First-principles data

[r²SCAN] RbSrBiO3 [P-3]: net magnetic moment = 0.00 μB/atom
[r2SCAN+rVV10] GaSbSe [P3m1]: density = 5.22 g/cm³, energy above competing phases = 63 meV/atom, cohesive energy = 3.23 eV/atom
[r2SCAN+rVV10] tin(II) sulfate (SnSO4) [P21/m]: formation energy = -1.50 eV/atom; vs experiment: SnSO4 (Pnma): formation enthalpy = -887 kJ/mol, or -1.53 eV/atom
[r²SCAN] PbY2O2 [I4/mmm]: lowest plasma frequency of any direction = 0.55 eV, highest plasma frequency of any direction = 6.04 eV, root-mean-square Fermi velocity = 9.30 10⁵ m/s, resistivity times mean free path = 21.8 10⁻¹⁶ Ω m², resistivity times mean free path, along the best axis = 14.7 10⁻¹⁶ Ω m², resistivity times mean free path, along the worst axis = 642.7 10⁻¹⁶ Ω m²
[r2SCAN+rVV10] KNa4Cl5 [C2/m]: formation energy = -2.16 eV/atom
[r2SCAN+D4] Nb3SeI7 [P3m1]: formation energy = -0.75 eV/atom
[r2SCAN+rVV10] Ba2SnI6 [P31m]: net magnetic moment = 0.00 μB/atom
[r2SCAN+rVV10, from the optical spectrum] SrCaCu2Sb4 [P4mm]: plasma energy of the free electrons = 4.62 eV
[HSE06] CaFeO2 [P-421m]: calculated band gap = 2.42 eV
[r²SCAN] sodium orthophosphate (Na3PO4) [Pmn21]: net magnetic moment = 0.00 μB/atom
[r2SCAN+D4] Bi2Ti2PoS4 [P-6m2] (remark: the magnetic order is undecided): net magnetic moment = 0.04 μB/atom
[r²SCAN] Ba(N3)Cl [P21/m]: mean lattice thermal conductivity with one isotope of each element at 300 K by the Boltzmann equation in r2SCAN = 1.82 W/(m K), share of the heat-carrying phonons' scattering that is by four-phonon collisions at 300 K by the Boltzmann equation in r2SCAN = 12 %
[r²SCAN] RbBOF2 [Cmc21]: density = 3.39 g/cm³, energy above competing phases = 22 meV/atom, cohesive energy = 5.27 eV/atom
[PBE] Y5Ge3 [P63/mcm]: spin polarisation of the current, negative for the minority spin = 0.0 %
[r²SCAN] Ac3CuSnO7 [P63]: volume = 16.3 Å³/atom
[r²SCAN] TiPN3 [Cc] (remark: without LO-TO splitting): highest zone-center phonon frequency = 1173 cm-1
[r²SCAN] CsRb2SiF7 [P4/mbm]: volume = 17.2 Å³/atom; vs experiment: volume = 17.59 Å³/atom (diffraction)
[r2SCAN+rVV10] Ca4GeS5 [P21/m] (remark: or more): hole mass in the heaviest direction = 50 mₑ
[r²SCAN] B2 rhodium aluminide [Pm-3m]: formation energy = -1.16 eV/atom; vs experiment: formation enthalpy = -212.7 kJ/mol (powder, direct synthesis calorimetry)
[PBEsol with the coupling to phonons] Y3ScS2 [P4mm]: Sommerfeld coefficient γ = 11.36 mJ/(mol K²)
[r²SCAN] Li6Au3In2Sb [I-4m2]: width of the hyperbolic range of photon energy = 0.00 eV, chroma C* = 27, lightness L* = 73, redness a* = 22, yellowness b* = 16, least plasma energy over polarisations = 4.97 eV
[r2SCAN+rVV10, averaged at 300 K] Li8CuN3 [P6/mmm]: mean hole mass = 1.17 mₑ
[r²SCAN] Mg3Pd2Au2H2 [I4/mmm]: net magnetic moment = 0.00 μB/atom
[r²SCAN] LaTbC4 [C2/m]: formation energy = -0.34 eV/atom